Simulation summary

CF$_{5}$NS$_{2}$ (space group P$\bar{1}$), at p = 4.5 GPa by sX-LDA => computed energy band gap 4.1 eV
Lu2CN2O2 (space group P-3m1) by HSE06 hybrid DFT => computed minimum direct band gap 5.199 eV
Au6In5Bi (space group R32), +4.5% uniaxial strain along [1-100] by HSE06 hybrid DFT => computed energy band gap 0.0 eV
SrPbGe$_{2}$O$_{6}$ (space group Fm$\bar{3}$m), +0.75% uniaxial strain parallel to [111] by DFT (PBEsol) => energy difference ΔE with respect to the unstrained lattice 0.611 meV per atom, uniaxial normal stress (compression negative) 2.532 GPa
Ta8Co (space group I4/mmm) by HSE06 hybrid DFT => average DOS within approximately ±0.2 eV of the Fermi level 0.694 states/eV per atom
AuInGeSe$_{2}$S$_{2}$ (space group C2), -0.8% uniaxial strain parallel to [100] by BLYP => computed minimum direct band gap 0.795 eV
GdPdSn (space group P$\bar{6}$2m) by MVS => magnetic moment 2.4 Bohr magnetons per atom
BaCaAg$_{2}$As$_{2}$ (space group P$\bar{3}$m1), +0.75% uniaxial strain parallel to [11$\bar{2}$0] by HSE06 hybrid DFT => computed energy band gap 0.5 eV
Pt$_{5}$Ni$_{7}$ (space group C222) by DFT (PBEsol) => heat of formation 0.0 eV atom⁻¹
WB$_{4}$ (tungsten tetraboride) (space group Immm), +1.12% shear deformation between [100] and [010] by r2SCAN meta-GGA => average DOS within approximately ±0.2 eV of the Fermi level 0.077 states/eV per atom, energy difference ΔE with respect to the unstrained lattice 1.041 meV per atom, shear stress 3.489 GPa
ZrTi$_{7}$Au$_{2}$Ag$_{2}$ (space group I4mm), under biaxial strain of +2.25% in the (001) plane, other dimensions fixed by vdW-DF-cx => average DOS within approximately ±0.4 eV of the Fermi level 0.819 states/eV per atom
Rb$_{2}$GeBr$_{2}$I$_{2}$ (space group I4/mmm) by LAK => effective mass of electrons 0.22 m_e
Pt5Se8Te2 (space group P3m1) by DFT-LDA (remark: doubtful: it includes the strain energy of another functional's geometry) => heat of formation -0.3 eV atom⁻¹
CoPt$_{4}$ (space group I4/mmm), (001) in-plane biaxial strain of +1.6% by r2SCAN-L => computed energy band gap 0.0 eV
Co4PtSi5 (space group P4/m) by SOGGA => average DOS within approximately ±0.2 eV of the Fermi level 0.654 states/eV per atom, spin polarization P close to the Fermi level -13.51 %, highest spin magnetic moment among all atomic sites 0.302 μB
In$_{2}$GaPAs$_{2}$ (space group Pm) by DFT-LDA => computed energy band gap 0.0 eV
hexagonal close-packed nickel, +1.5% uniaxial strain parallel to [0001] by PBEsol+SOC => magnetic moment 0.6 Bohr magnetons per atom [experiment: unstrained Ni (Fm-3m): saturation moment per atom 0.6 μB (bulk)]
ZrNH (space group P4222) by HSE06 hybrid DFT (remark: doubtful: it includes the strain energy of another functional's geometry) => heat of formation -1.0 eV atom⁻¹
Ba$_{2}$SrRuS$_{6}$ (space group I4/m), at p = 3 GPa by r2SCAN meta-GGA => highest spin magnetic moment among all atomic sites 0.000 μB
CdMg$_{7}$S$_{6}$Se$_{2}$ (space group P3m1) by SevenNet-l3i5 (machine-learned potential) => heat of formation -1.3 eV atom⁻¹
C$_{10}$H$_{10}$Cl$_{2}$CdN$_{6}$O$_{2}$ (space group P$\bar{1}$), at p = 2 GPa by rev-vdW-DF2 => computed minimum direct band gap 2.238 eV
Cd$_{4}$HgSTe$_{4}$ (space group R3m) by r2SCAN meta-GGA => mass density 5.963 g/cm^3, mean NN distance 2.749 angstrom, lattice parameter a 4.548 angstrom, c lattice constant 55.63 angstrom, avg. NN distance at the Hg site (4 neighbors) 2.820 angstrom
OsS$_{2}$Br$_{12}$ (space group C2/m), constrained to the OsSe$_{2}$Br$_{12}$ lattice by HSE12s => computed energy band gap 1.5 eV
HgMg$_{2}$Zn$_{2}$SeTe$_{4}$ (space group Cm) by HSE06 hybrid DFT => computed energy band gap 1.1 eV
HgInBr4 (space group P-1) by r2SCAN+rVV10 => effective mass of electrons 0.89 m_e
Co$_{3}$Ni$_{2}$Cu$_{2}$ (space group R3m), at p = 3 GPa by PET-OMat-S (machine-learned potential) => volume 11 A^3/atom
WMo$_{3}$Se$_{8}$ (space group P$\bar{6}$m2), (0001) in-plane biaxial strain of -2% by MGGAC => effective mass of electrons 0.53 m_e
ZrPtSe$_{3}$Te (space group Cm), at p = 1.5 GPa by HSE06 hybrid DFT => computed energy band gap 0.0 eV
CaRu$_{2}$BSi$_{2}$ (space group P4/mmm) by HSE06 hybrid DFT => average DOS within approximately ±0.2 eV of the Fermi level 0.253 states/eV per atom
ScSnN (space group P$\bar{6}$m2), at p = 10 GPa by DFT (PBEsol) => volume 15 A^3/atom
orthorhombic tridymite (silica) (space group C222$_{1}$), -2% uniaxial strain parallel to [100] by PET-OMat-S (machine-learned potential) => volume 15 A^3/atom [experiment: unstrained SiO2 (C2221): volume 15.08 Å³/atom (diffraction)]
In4Al2Sb3As3 (space group P-4m2) by PET-OMat-S (machine-learned potential) => volume 31 A^3/atom